Calculated properties

## S4Sc2Zn in Fd-3m, cubic
HSE06 results
formation energy: -1.8 eV/atom

## GeSb2Se4 in R3m
r2SCAN+rVV10 results
formation energy: -0.2 eV/atom

## Mn2CrSbO6 in R3
r2SCAN results
formation energy: -2.0 eV/atom

## BaCdOTe in P63mc
r2SCAN results
formation energy: -1.7 eV/atom

## ThNiAl in P-62m
r2SCAN results
formation energy: -0.6 eV/atom

## SnPN3 in P21
HSE06 results
formation energy: 0.0 eV/atom

## Ag4Hg in I4/m, tetragonal
r2SCAN results
formation energy: 0.0 eV/atom

## Fe6Ni5Rh in Cmmm, orthorhombic
r2SCAN results
formation energy: -0.1 eV/atom

## Au4Rb3 in Cmcm, orthorhombic
PBEsol results
formation energy: -0.2 eV/atom

## AuI4Rb5 in I4/mmm, tetragonal
r2SCAN+rVV10 results
formation energy: -1.4 eV/atom

## CoFe6Si in P4/mmm, tetragonal
revTPSS results
formation energy: -0.2 eV/atom

## AgF4OV in P21/c, monoclinic
HSE06+D3 results
formation energy: -2.3 eV/atom

## CSnTiV in P-3m1, trigonal
r2SCAN results
formation energy: -0.6 eV/atom

## PPt5W in P4/mmm, tetragonal
r2SCAN results
formation energy: -0.2 eV/atom

## FeGeMg in P4/nmm, tetragonal
revTPSS results
formation energy: -0.2 eV/atom

## Ca4P5Rh5 in Cmcm, orthorhombic
r2SCAN+rVV10 results
formation energy: -1.1 eV/atom

## Hg7Na in Fm-3m, cubic
r2SCAN results
formation energy: -0.1 eV/atom

## La6MoO12 in R-3
r2SCAN results
formation energy: -3.4 eV/atom

## ordered Hf0.2Ti0.8Se2 in P-3m1, trigonal
r2SCAN+D4 results
formation energy: -1.3 eV/atom

## Re2Ta2W3 in I4/mmm, tetragonal
PBEsol results
formation energy: -0.1 eV/atom

## HfTeS in P3m1
LDA results
formation energy: -1.2 eV/atom

## TbTe3TlZn in Cmcm, orthorhombic
r2SCANh results
formation energy: -1.1 eV/atom

## MnRu in Pm-3m, cubic
r2SCAN results
formation energy: -0.1 eV/atom

## Hf3Ti7Ga3Sb3 in P-62m
r2SCAN results
formation energy: -0.6 eV/atom

## ullmannite-type IrSbSe
r2SCAN+D4 results
formation energy: -0.6 eV/atom

## N8Si6Sr in Imm2, orthorhombic
r2SCAN results
formation energy: -1.3 eV/atom

## MnO7TeV2 in P-1, triclinic
r2SCAN results
formation energy: -2.1 eV/atom

## C4CaMg3O12 in R-3, rhombohedral
r2SCAN results
formation energy: -2.3 eV/atom
measured: C4CaMg3O12 (huntite, R32): formation enthalpy = -4529.6 kJ/mol (298.15 K)

## CuRb2Se4Ta in Fddd, orthorhombic
r2SCAN results
formation energy: -1.1 eV/atom

## IrLa6O12 in R-3, rhombohedral
r2SCAN results
formation energy: -3.1 eV/atom

## CdSTeZn in R3m, rhombohedral
HSE06+D3 results
formation energy: -0.6 eV/atom

## zincochromite (zinc chromite)
r2SCAN+U results
formation energy: -2.3 eV/atom
measured: formation enthalpy = -1539 kJ/mol (third-law analysis of published high-temperature equilibria)